First-principles data

When InGa4As2Sb3 (Imm2) (+2% biaxial strain in the (001) plane) is calculated with LDA, the volume per atom is 27.1 Å3/atom.
When MgAg₂PbSe₄ (I4̄2m) is calculated with LDA, the volume per atom is 26.7 Å3/atom.
When NiPdAu₂Sn₈ (I4/mmm) is calculated with MS-B86bl, the volume per atom is 23.2 Å3/atom.
Measurements on unstrained PtSb2 (Pa-3) find a volume of 22.28 Å³/atom (diffraction). We ran SevenNet-0 (machine-learned potential) on pyrite-type platinum diantimonide (under biaxial strain of -2.25% in the (001) plane) and found that its volume per atom is 23.2 Å3/atom.
When SiGe₂ (Pnnm) is calculated with HSE12s, the volume per atom is 18.0 Å3/atom.
As measured, NaS (R-3m) has a volume of 26.23 Å³/atom (diffraction). When alpha-sodium disulfide is calculated with r2SCAN, the volume per atom is 22.0 Å3/atom.
In experiments on Fe3Sn (P63/mmc), the volume is 13.98 Å³/atom (diffraction). When D019 Fe3Sn (P63/mmc) is calculated with r2SCAN, the volume per atom is 14.2 Å3/atom.
When ordered ZrTe₀.₇₅S₀.₂₅ (Pm) is calculated with MACE-MPA-0 (machine-learned potential), the volume per atom is 23.1 Å3/atom.
We ran PET-OMat-S (machine-learned potential) on Rb₂K₂CdSb₂ (R3̄m) and found that its volume per atom is 48.5 Å3/atom.
When MoGe (P2₁3) is calculated with BEEF-vdW, the volume per atom is 15.7 Å3/atom.
We ran HSE06 on TaWRu4 (Cmmm) and found that its volume per atom is 15.0 Å3/atom.
When Ba₂AlBiO₆ (Fm3̄m) is calculated with PBEsol, the volume per atom is 13.3 Å3/atom.
When PdS (P42/m) is measured, the volume is 17.08 Å³/atom (diffraction). When PdS (P42/mmc) is calculated with LDA, the volume per atom is 17.9 Å3/atom.
When Cu₂PtNiAl₂ (P4mm) is calculated with PBEsol, the volume per atom is 12.7 Å3/atom.
When YZn₃Co₂ (Cmmm) is calculated with r2SCAN+rVV10, the volume per atom is 15.1 Å3/atom.
When Li₂HfP₂ (P3̄m1) is calculated with LAK, the volume per atom is 17.0 Å3/atom.
In experiments on MgRbCl3 (P63/mmc), the volume is 25.54 Å³/atom (diffraction). We ran PBEsol on cubic MgRbCl₃ and found that its volume per atom is 24.6 Å3/atom.
We ran r2SCAN+rVV10 on CoAlRuCu (I4/mmm) and found that its volume per atom is 12.4 Å3/atom.
We ran r2SCAN on InGa₃P₂Sb₂ (P3m1) and found that its volume per atom is 25.9 Å3/atom.
We ran LDA on Ba₄O₃ (P4̄3m) and found that its volume per atom is 29.6 Å3/atom.
When Ba2Sr2Ca4Si3Ge (I4mm) is calculated with HSE06, the volume per atom is 32.8 Å3/atom.
When Nb₂Cu₃ (Immm) is calculated with PBEsol, the volume per atom is 13.9 Å3/atom.
When CaAgAsO₄ (I4̄) is calculated with MACE-MPA-0 (machine-learned potential), the volume per atom is 19.0 Å3/atom.
We ran r2SCAN+D3(BJ)-ATM on LaAuZnGa₂ (I4̄m2) and found that its volume per atom is 19.9 Å3/atom.